Computed values

LDA predicts that NbTiO$_4$ [P4/mmm] (-0.8% uniaxial strain along [001]) has a density of states within about 0.2 eV of the Fermi level of 0.707 states/eV per atom, a spin polarisation near the Fermi level of 65.27 % and a largest spin moment on one atom of 0.435 μB. PBE gives iron palladium (FePd) [C2/m] a density of states within about 0.2 eV of the Fermi level of 0.690 states/eV per atom, a mean Fermi velocity of 3.725 10⁵ m/s, a spin polarisation near the Fermi level of -61.38 % and a largest spin moment on one atom of 2.940 μB. As measured, FePd (CuAu (L1_0) type, ordered, P4/mmm) has an ordered moment of 2.9 μB (for Fe, extrapolated to 0 K, neutron diffraction and magnetization). r2SCAN predicts that MnPdNi$_6$ [P4/mmm] has a net magnetic moment of 1.04 μB per atom. PBE gives Nb6AlSb [Pm-3] (on the lattice of Nb6AlAs) a calculated band gap of 0.00 eV. LAK predicts that ordered Ta$_{0.5}$Nb$_{0.5}$As$_{0.5}$P$_{0.5}$ [Imm2] (-2.4% biaxial strain in the (010) plane) has a density of states within about 0.2 eV of the Fermi level of 0.125 states/eV per atom, an energy relative to the unstrained cell of 18.11 meV/atom and a mean in-plane stress, positive in tension of -7.316 GPa. MACE-MPA-0 (machine-learned potential) predicts that CrTaC$_2$ [P4/mmm] (remark: without LO-TO splitting) has a highest zone-center phonon frequency of 507 cm⁻¹. r2SCAN predicts that Co$_3$PO$_7$ [R3m] has a net magnetic moment of 0.00 μB per atom. RPBE predicts that MgN2 [I4/mmm] has a formation energy of 0.25 eV per atom. PBE gives InAlO$_3$ [R32] (-3.6% biaxial strain in the (10-10) plane) a lattice constant c of 13.28 Å, a density of 6.023 g/cm³, a mean distance to the nearest neighbour of 1.945 Å, a shortest distance from Al to its first shell of neighbours of 1.876 Å, a longest distance from Al to its first shell of neighbours of 2.009 Å and a strain normal to the (10-10) plane of 3.260 %. PBEsol predicts that ordered PdGe$_{0.25}$Si$_{0.75}$ [Pm] has a mean distance from the Pd site to its 10 nearest neighbours of 2.667 Å. PBE gives TiNb$_3$Al$_2$C$_2$ [P-3m1] (+2% biaxial strain in the (0001) plane, other dimensions held) a density of states within about 0.4 eV of the Fermi level of 0.411 states/eV per atom, an energy relative to the unstrained cell of 13.39 meV/atom and a mean in-plane stress, positive in tension of 7.372 GPa. PET-MAD-S 1.6 (machine-learned potential) predicts that ordered Sn$_{0.2}$Si$_{0.8}$C [R3m] (+1.5% biaxial strain in the (10-10) plane, other dimensions held) has an energy relative to the unstrained cell of 8.003 meV/atom and a mean in-plane stress, positive in tension of 7.216 GPa. PBEsol predicts that WC-type molybdenum phosphide has a volume of 14.1 Å³ per atom. In experiments on it, the volume is 14.35 Å³/atom (diffraction). LDA predicts that ScIn2GaO6 [R3] (+2% biaxial strain in the (0001) plane) has a hole mass (harmonic mean over directions) of 1.686 m_e, an energy relative to the unstrained cell of 10.40 meV/atom and a mean in-plane stress, positive in tension of 7.119 GPa. PBEsol predicts that rutile SnO2 [P42/mnm] has a hole mass (harmonic mean over directions) of 1.441 m_e, a shear modulus (Hill average) of 88.16 GPa, a Young's modulus (Hill average) of 229.2 GPa, an elastic constant C11 of 229.6 GPa and an elastic constant C12 of 161.6 GPa. Measurements on it find a shear modulus of 98 GPa (polycrystal, 293 K), a Young's modulus of 263 GPa (298 K), a C11 of 261.7 GPa (single crystal) and a C12 of 177.2 GPa (single crystal). PBEsol predicts that YScTa2O8 [P2] has a volume of 12.0 Å³ per atom. PET-OMAD-S (machine-learned potential) gives titanium nitride (TiN) (+2% biaxial strain in the (001) plane, other dimensions held) an energy relative to the unstrained cell of 15.67 meV/atom and a mean in-plane stress, positive in tension of 12.62 GPa. HSE06 predicts that Sb$_2$Se$_2$Te [R3m] (+1% biaxial strain in the (0001) plane) (remark: doubtful: the step to a band edge, which was taken from another method's bands, may not hold here) has a calculated smallest direct gap of 0.209 eV. MACE-MPA-0 (machine-learned potential) gives Ag$_3$Cu$_2$PdSn$_2$ [R3m] a volume of 17.3 Å³ per atom. PET-MAD-S 1.6 (machine-learned potential) gives InAl$_2$As$_3$ [P3m1] (on the lattice of GaAl2As3) an elastic constant C44 of 29.47 GPa. PBE predicts that a sheet of VSe2 (+0.8% biaxial strain in its plane) (remark: not the ground state) has a work function of 5.04 eV. PBEsol gives ordered Zr$_{0.5}$Ti$_{0.5}$Ge$_{0.5}$Si$_{0.5}$O$_4$ [I-4m2] (at 10 GPa) a lattice constant a of 6.391 Å, a lattice constant c of 6.121 Å, a density of 4.886 g/cm³, a mean distance to the nearest neighbour of 1.757 Å and a mean distance from the Zr site to its 4 nearest neighbours of 2.009 Å. PBE gives Ho3Co2Si3 [Cmcm] a lattice constant a of 4.080 Å, a lattice constant b of 10.38 Å and a lattice constant c of 13.53 Å. r2SCAN predicts that LiBiTeO$_6$ [Imma] has a longest distance from O to its first shell of neighbours of 2.092 Å.